formula & symmetry & case & expt. & method & remark & result \\
\hline
ordered Mg0.5Cd0.5Te0.5Se0.5 & R3m, No. 160 & - & - & r²SCAN+rVV10 & - & atomic volume 30 Å³ per atom \\
Pb8Sn7TaTe16 & Cm & - & - & r²SCAN+rVV10 & - & atomic volume 33 Å³ per atom \\
pinchite (Hg5O4Cl2) & - & - & volume 18.88 Å³/atom (diffraction) & r2SCAN & - & atomic volume 19 Å³ per atom \\
BaY4Si5O17 & P21/m & - & - & HSE06 & - & computed minimum vertical gap between the valence and conduction bands 6.66 eV \\
(1 1 1)-oriented τ-boride Ti2Co21B6 surface & - & slab: large & - & r2SCAN & - & ΔE_CH3* (r2SCAN) 0.33 eV \\
Na5Ru19P12 & P-62m, No. 189 & - & - & r2SCAN & the magnetic order is undecided & total magnetic moment per atom 0.0 Bohr magnetons per atom \\
ordered Hg0.5Cd0.5Se & I-42d, No. 122 & - & - & G₀W₀@r²SCAN & - & computed G₀W₀ gap 0.56 eV \\
AuIn15As16 & I-43m, No. 217 & - & - & r²SCAN+rVV10 & - & ρ 5.81 g/cm^3; decomposition energy ΔE_d (compound minus competing phases) 44 meV atom⁻¹; E_coh 3.18 eV per atom; density of states at the Fermi energy 0.17 per eV per atom \\